Computed values

Crystal	Symmetry	Theory	Theoretical bandgap [eV]	experiment
Mg₂PuN₃	Pnma, no. 62	HSE06	2.3	-
C7H16N6O3	P-1	HSE06	4.0	-
Al₂Np₂O₅	P4/mmm, no. 123	r2SCAN+U	1.2	-
Ca2PdO4	Pbam	GW (G0W0@r2SCAN)	2.5	-
Eu₂SF₂	P3̄m1, no. 164	HSE06	2.2	-
Y₄CO₃	P2/c, no. 13	r2SCAN	0.0	-
Cs₃KSe₄	Immm, no. 71	HSE06	1.7	-
V₂Co₉Ni	P4/mmm, no. 123	r2SCAN	0.0	-
RbFe(CO₃)₂	R3̄, no. 148	r2SCAN+U	2.4	-
Rh3SnH	Pm-3m	HSE06	0.0	-
LaSnH	Cmcm	HSE06	0.0	-
C₄H₈BF₄LiO	P2₁/c, no. 14	HSE06	7.6	-
TiOF	P2/m	HSE06	1.2	-
C₂₄H₂₆O₆S₂	P1̄, no. 2	HSE06	3.7	-
Pd₁₂Al₃Sb	P4/mmm, no. 123	r2SCAN	0.0	-
Y₂SnAt₂	R3̄m, no. 166	HSE06	0.3	-
LiY₂Si₂	P4/mbm, no. 127	r2SCAN	0.0	-
CuIn5S8	P-42m	HSE06	1.5	CuIn5S8 (alloy, Fd-3m): band gap 1.3 eV (optical absorption)
Cu₂GaAl	Pmmn, no. 59	r2SCAN	0.0	-
SrPuBr₄	R3̄m, no. 166	HSE06	1.5	-
SrAu2F8	I422	HSE06	4.4	-
K₂CaMgH₆	Fm3̄m, no. 225	HSE06	4.4	-
K3NpSn2S6	C2/m	HSE06	0.0	-
Tl₃UPu₃Te₈	R3̄m, no. 166	HSE06	1.2	-